DFT results

With PET-OMat-S (machine-learned potential), we obtain for Li5Cl4Br (R-3m) a volume of 17.8 Å³/atom. Calculations on Ga2AlN3 (P3m1) with PW91 yield a volume of 11.6 Å³/atom. Calculations on β-Sn3N4 (P63/m) with LDA yield a lowest optical phonon at the zone centre (negative if imaginary) of 63.71 cm⁻¹. With PBEsol, we obtain for NaK<sub>2</sub>Cl<sub>3</sub> (P-3m1) a volume of 27.4 Å³/atom. With LDA, we obtain for antiperovskite Na<sub>3</sub>OI (-2.4% biaxial strain in the (001) plane) a calculated band gap of 2.39 eV. With LDA, we obtain for MgZn2O3 (Cm) (-0.75% biaxial strain in the (001) plane) a volume of 11.3 Å³/atom. With PBE+rVV10L, we obtain for Pt<sub>3</sub>PdSiGe<sub>3</sub> (Pm) (+1.6% biaxial strain in the (010) plane, other dimensions held) a density of states within about 0.2 eV of the Fermi level of 0.264 states/eV per atom. With PBEsol, we obtain for SnSi4C5 (Cm) (+0.5% uniaxial strain along [010]) a mean electron effective mass of 0.29 m_e. With PBE, we obtain for FeSi-type RuSi (P213) a calculated smallest direct gap of 0.327 eV. In experiments on RuSi (P213), the band gap is 0.26 eV (electrical transport). Calculations on cochromite (Cr<sub>2</sub>CoO<sub>4</sub>) with PET-OMat-S (machine-learned potential) yield a volume of 10.9 Å³/atom. In the lab, Cr2CoO4 (Fd-3m) shows a volume of 10.34 Å³/atom (diffraction). Calculations on RhSi (P2<sub>1</sub>/c) with PET-OMAD-S (machine-learned potential) yield a volume of 13.0 Å³/atom. When RhSi (P21/c) is measured, the volume is 13.04 Å³/atom (diffraction). Calculations on NiCaGeH (P4/nmm) (+1% biaxial strain in the (100) plane, other dimensions held) with LDA yield a density of states within about 0.2 eV of the Fermi level of 0.354 states/eV per atom. Calculations on SnGeO4 (P2/c) with PBEsol (remark: doubtful) yield a hole mass (harmonic mean over directions) of 2.059 m_e. Calculations on VAlO<sub>4</sub> (I-4m2) (+1% biaxial strain in the (100) plane) with CHGNet 0.3.0 (machine-learned potential) yield a volume of 10.6 Å³/atom. With LDA, we obtain for PbKIClBr (Pmmm) a lowest optical phonon at the zone centre (negative if imaginary) of -73.26 cm⁻¹. With PBEsol0, we obtain for Mg2TiHfO6 (R3) a calculated band gap of 6.22 eV. With LDA, we obtain for CrHfSb<sub>2</sub> (P-3m1) (-1% biaxial strain in the (0001) plane) a density of states within about 0.4 eV of the Fermi level of 0.554 states/eV per atom, a largest spin moment on one atom of 2.903 μB, an energy relative to the unstrained cell of 1.066 meV/atom and a mean in-plane stress, positive in tension of -0.885 GPa. With r²SCAN, we obtain for NaBaNbBiO6 (F-43m) (at 4 GPa) a density of states within about 0.2 eV of the Fermi level of 0.166 states/eV per atom. With r²SCAN, we obtain for TiTa2CN2 (P-6m2) a calculated band gap of 0.00 eV. With PBEsol, we obtain for Ga<sub>2</sub>S<sub>2</sub>Te (I4<sub>1</sub>md) (+1.2% biaxial strain in the (001) plane) an energy relative to the unstrained cell of 1.184 meV/atom and a mean in-plane stress, positive in tension of 0.747 GPa. Calculations on WHfCN (P3m1) with PBEsol yield a density of states within about 0.2 eV of the Fermi level of 0.369 states/eV per atom and a mean Fermi velocity of 3.627 10⁵ m/s. With PBE+D4, we obtain for Na2Se (P63/mmc) a calculated smallest direct gap of 1.144 eV. Calculations on TiN (Fm-3m) (on the lattice of HfN) with PBE (remark: without LO-TO splitting) yield a highest zone-center phonon frequency of 292 cm-1. With LDA, we obtain for CuSn<sub>2</sub>O<sub>3</sub> (Cmm2) a formation energy of -1.24 eV/atom. Calculations on Zr6CN3 (R3) (+2.25% uniaxial strain along [0001], other dimensions held) with PBE yield a density of states within about 0.2 eV of the Fermi level of 0.636 states/eV per atom, an energy relative to the unstrained cell of 7.600 meV/atom and a uniaxial stress, positive in tension of 7.426 GPa. With PBEsol, we obtain for AlAuCaLi (F-43m) a formation energy of -0.41 eV/atom. With HSE06@PBE, we obtain for Na<sub>4</sub>TeO<sub>5</sub> (P-1) (+3.6% biaxial strain in the (001) plane) a calculated band gap of 3.67 eV. Calculations on MoWS<sub>2</sub>Se<sub>2</sub> (P3m1) with optB88-vdW yield an elastic constant C33 of 53.38 GPa, an elastic constant C44 of 13.57 GPa and a Poisson's ratio (Hill average) of 0.235. With PBE, we obtain for ZnLiB<sub>2</sub> (P-6m2) (at 6 GPa) a change in volume of -5.388 %. With rVV10, we obtain for Sn<sub>2</sub>CoAu<sub>2</sub>Pd<sub>3</sub> (Pmm2) (remark: not the ground state) a net magnetic moment of 0.17 μB/atom. Calculations on ordered Hg<sub>0.5</sub>Zn<sub>0.5</sub>S (Cm) (+0.75% biaxial strain in the (010) plane) with PBEsol+D3(BJ) yield a calculated band gap of 0.64 eV. With PBEsol, we obtain for BC2As (Pmm2) a lowest optical phonon at the zone centre (negative if imaginary) of 335.2 cm⁻¹.